Calculated properties

Sr3In2O4Te2 in R-3m, 3 GPa by r2SCAN+D3(BJ) (remark: doubtful: it relaxed to a cell whose proportions differ from the given one's by over 8%) -> average volume per atom 19.3 Å3/atom
Al3PAs2 in P-3m1 by rMS-RPBEl -> average volume per atom 17.7 Å3/atom
Ag2LiSbTe4 in I-42m by HSEsol -> average volume per atom 32.1 Å3/atom
SrCuGe in P63/mmc by MS0 -> average volume per atom 23.3 Å3/atom
Sc2BiS in R-3m by DFT (LDA) -> average volume per atom 20.6 Å3/atom
Ge4SSe2Te in P2/m by SevenNet-l3i5 (machine-learned potential) -> average volume per atom 23.3 Å3/atom
Co2P in I4/mmm by HSEsol -> average volume per atom 10.6 Å3/atom [observed: Co2P (Pnma): volume 10.92 Å³/atom (diffraction)]
Y2Pd5Si2 in P4/mmm by r2SCAN+rVV10 -> average volume per atom 16.9 Å3/atom
Zn4Cd6SeSTe8 in P1, ε_biax = +0.5% in the (001) plane by Stillinger-Weber (force field) -> average volume per atom 30.2 Å3/atom
Pb2UP2O10 in C2/m by DFT-PBEsol -> average volume per atom 16.5 Å3/atom [observed: Pb2UP2O10 (P-1): volume 15.32 Å³/atom (diffraction)]
stannite Cu2HgSiTe4, under uniaxial strain of +2% in the [100] direction by DFT-r2SCAN -> average volume per atom 28.2 Å3/atom
stannite-type Cu2CdSnTe4, under uniaxial strain of +3% in the [100] direction by SOGGA -> average volume per atom 29.3 Å3/atom
NaLiBa2Nb4O12 in I4/mmm, 3 GPa by CHGNet 0.3.0 (machine-learned potential) -> average volume per atom 13.1 Å3/atom
Al3Cu4 in I4/mmm, under uniaxial strain of -1% in the [001] direction by SevenNet-0 (machine-learned potential) -> average volume per atom 13.1 Å3/atom
CrIr2Zn in P4/mmm by MACE-MPA-0 (machine-learned potential) -> average volume per atom 13.7 Å3/atom
GeSn2S4Se2 in C2/m by PET-MAD-S 1.6+D3(BJ) (machine-learned potential) -> average volume per atom 23.0 Å3/atom
Ag2InGaSeTe3 in P1, P1 ordering, 50% unlike pairs by MACE-MPA-0 (machine-learned potential) -> average volume per atom 31.9 Å3/atom
LaPtInO6 in P312 by DFT-PBEsol -> average volume per atom 14.1 Å3/atom
Nb3B4 in Immm by DFT-PBEsol -> average volume per atom 10.3 Å3/atom [observed: volume 10.97 Å³/atom (diffraction)]
MoCu3 in P63/mmc by DFT-r2SCAN -> average volume per atom 12.7 Å3/atom
TiNb4N5 in C2/m by DFT-r2SCAN -> average volume per atom 10.5 Å3/atom
Cu2Al5 in R-3m, ε_biax = -0.8% in the (0001) plane by EAM (force field) -> average volume per atom 15.3 Å3/atom
Pt in Fm-3m by DFT-PBEsol -> average volume per atom 15.0 Å3/atom [observed: volume 15.08 Å³/atom (diffraction)]
NbAs in I41md by DFT-r2SCAN -> average volume per atom 17.6 Å3/atom [observed: volume 17.39 Å³/atom (diffraction)]
SrLuF5 in C2/c by PET-MAD-S 1.6 (machine-learned potential) -> average volume per atom 13.2 Å3/atom
W2NiPt in Pmmm by r2SCAN-L -> average volume per atom 14.5 Å3/atom
C2H6N10S2 in P-1 by PBEsol+D3(BJ) -> average volume per atom 10.2 Å3/atom
USSe in Pnma, under uniaxial strain of +1.5% in the [100] direction by CHGNet 0.3.0 (machine-learned potential) -> average volume per atom 21.7 Å3/atom
ZrSeTe in P3m1 by r2SCAN+D3(BJ) -> average volume per atom 28.2 Å3/atom
La2NiP in Pnma by DFT-PBEsol -> average volume per atom 22.5 Å3/atom
ZrTa2S2Se4 in P3m1 by rev-vdW-DF2 -> average volume per atom 22.7 Å3/atom
CdSc2O4 in P-42m by MACE-MPA-0 (machine-learned potential) -> average volume per atom 17.2 Å3/atom